DFT results

When WMoS3Se (P3m1, #156) ((0001)-plane biaxial strain: +1.6%) is calculated with PBE+D3(BJ), the volume is 18.4 Å³/atom. When rock-salt TiC (Fm-3m) (+1% biaxial strain in the (111) plane) is calculated with GGA-PBEsol, the volume is 10.0 Å³/atom. Experimentally, unstrained TiC (Fm-3m) has a volume of 10.13 Å³/atom (diffraction). When HfTiN (Cmmm, #65) (uniaxial strain ε = +2.4% along [001]) is calculated with GGA-PBE, the volume is 14.2 Å³/atom. When MgCd2Te3 (Immm) is calculated with MACE-MPA-0 (machine-learned potential), the volume is 28.4 Å³/atom. When PbSb (P-6m2, #187) is calculated with GGA-PBE, the volume is 29.8 Å³/atom. When La6CdInC2 (P4/mmm) is calculated with GGA-PBEsol, the volume is 27.5 Å³/atom. We ran MEAM (force field) on Mn2FeCo (P4mm, #99) ((110)-plane biaxial strain: -1.5%) and found that its volume is 11.6 Å³/atom. We ran r²SCAN on Cs2ZrBr3I3 (R3m, #160) ((0001)-plane biaxial strain: +1%) and found that its volume is 42.6 Å³/atom.